| formula | symmetry | system | method | remark | result | measured |
|---|---|---|---|---|---|---|
| SrCd2Br6 | C2/m, No. 12 | - | HSE06 | - | calculated least direct gap 3.91 eV; calculated band gap with spin-orbit coupling 3.80 eV; calculated least direct gap with spin-orbit coupling 3.80 eV | - |
| Sn2SbTe | R-3m | 119Sn Mössbauer spectrum | r2SCAN+rVV10 | - | isomer shift against CaSnO3 or SnO2 (Sn) 2.89 mm/s; quadrupole splitting (Sn) -0.12 mm/s; field gradient Vzz (Sn) 1.45 ×10²¹ V/m²; field gradient's asymmetry (Sn) 0.00 | - |
| YAgAu | Cmcm, No. 63 | - | r²SCAN | - | colour CIELAB (L*) 77; colour CIELAB (a*) 2; colour CIELAB (b*) 2; colour CIELAB (C*) 3 | - |
| Ba3ZnSb2O9 | P-3m1, No. 164 | - | r2SCAN + spin-orbit coupling | - | valence spin splitting 0.00 meV; valence spin splitting coefficient α 0.00 eV Å; conduction spin splitting 0.00 meV; conduction spin splitting coefficient α 0.00 eV Å | - |
| CsPb2BiBr8 | P2/m, No. 10 | - | r2SCAN+rVV10 | - | hole mass (at 16° from the normal to the ab plane) 0.71 m_e; hole mass (along b) 1.0 m_e; hole mass (at 16° from a) 1.5 m_e | - |
| Ca6Al2Bi | Immm, No. 71 | - | r²SCAN | - | permittivity at 633 nm (ε1) -0.79; permittivity at 633 nm (ε2) 13 | - |
| CuP4S3Br | Cmce, No. 64 | - | r2SCAN+rVV10 shifted to the HSE06 gap | - | refractive index at 589 nm (along a) 2.53; refractive index at 589 nm (along b) 2.75; refractive index at 589 nm (along c) 2.50 | - |
| RbAlS3 | Cc, No. 9 | - | r2SCAN+rVV10 | - | electron density of states mass 3.6 m_e; effective density of conduction states at 300 K 1.7e+20 per cm³; distance to the next conduction band 0.02 eV; hole mass 1.8 m_e; hole density of states mass 1.8 m_e; effective density of valence states at 300 K 6.2e+19 per cm³ | - |
| Bi4O4ICl3 | P4mm, No. 99 | - | r2SCAN+rVV10 | - | electrons per atom (filled shells, I 5p) 5.3; band centre from the valence band top (filled shells, I 5p) -1.37 eV; electrons per atom (filled shells, Cl 3p) 5.5; band centre from the valence band top (filled shells, Cl 3p) -2.47 eV | - |
| NiPd4Zn3 | P4/mmm, No. 123 | - | r²SCAN | - | plasma frequency 4.66 eV; rms Fermi velocity 4.75 ×10⁵ m/s; resistivity times mean free path 13.5 ×10⁻¹⁶ Ω m²; lowest plasma frequency 4.46 eV; highest plasma frequency 4.75 eV; resistivity times mean free path along best axis 12.9 ×10⁻¹⁶ Ω m² | - |
| PtBe5 | F-43m, No. 216 | - | r²SCAN | - | gap slope with pressure 12.3 meV/GPa; calculated gap slope with log volume -2.14 eV; calculated least direct gap slope with log volume -1.18 eV; hydrostatic bulk modulus 174 GPa | - |
| ZnAl2Se4 | P-42m, No. 111 | - | r²SCAN | - | bulk modulus 50 GPa | ZnAl2Se4 (defect chalcopyrite, I-4): bulk modulus = 43.7 GPa (second-order Birch-Murnaghan fit, high-pressure X-ray diffraction) |
| TlGaGeTe3 | Cmcm, No. 63 | - | r2SCAN+rVV10 | - | field gradient Vzz (Ge) 2.21 ×10²¹ V/m²; field gradient's asymmetry (Ge) 0.15; quadrupole coupling size (Ge) 10.5 MHz; highest NQR line (Ge) 1.75 MHz | - |
| Mn3O4F2 | C2/m | - | r2SCAN+U | - | energy above hull 40 meV/atom; density 4.80 g/cm³ | - |
| LaNiCuP2 | I-4m2 | - | r²SCAN | - | absorption of a small sphere in water (400 to 700 nm) 19 μm²/μm³; absorption of a small sphere in water (700 to 1350 nm) 7.5 μm²/μm³ | - |
| C2H6MgO6 | Pbca, No. 61 | - | r2SCAN+rVV10 | - | mean Bader basin volume (Mg) 4.6 Å³; mean Bader basin volume (H) 2.9 Å³; mean Bader basin volume (C) 5.9 Å³; mean Bader basin volume (O) 16.0 Å³ | - |
| V6NiPt | Pm-3 | - | r²SCAN | - | volume 13 Å³/atom | - |
| Ba6Al5N | R-3c, No. 167 | - | r²SCAN | - | electrons per atom (filled shells, Ba 5p) 6.0; band centre from the Fermi level (filled shells, Ba 5p) -14.09 eV; electrons per atom (filled shells, Al 3p) 2.7; band centre from the Fermi level (filled shells, Al 3p) -1.75 eV; electrons per atom (filled shells, N 2p) 4.7; band centre from the Fermi level (filled shells, N 2p) -2.02 eV | - |
| WO2F | C2/c | - | r2SCAN+U | - | field gradient Vzz (F) 16.2 ×10²¹ V/m²; field gradient's asymmetry (F) 0.01 | - |
| chalcopyrite CdSnP2 | I-42d, No. 122 | - | GW (G₀W₀@r2SCAN) | - | calculated band gap 1.2 eV | band gap = 1.17 eV |
| LuInO3 | Pnma | - | HSE06 | - | calculated band gap 4.1 eV | - |
| Ba6O5F | C2/m, No. 12 | - | r²SCAN | metallic, and in good metals electrons carry most of the heat | bulk over shear modulus 2.06; longitudinal sound speed 4.41 km/s; transverse sound speed 2.39 km/s; mean sound speed 2.67 km/s; Debye temperature 287 K; minimum lattice thermal conductivity 0.67 W/(m K) | - |
| MgPd2Si | Pnma, No. 62 | - | r²SCAN | - | states at the Fermi level 0.37 per eV per atom | - |
| HfIr2Al3 | Pmc2_1, No. 26 | - | r²SCAN | - | calculated band gap with spin-orbit coupling 0.00 eV | - |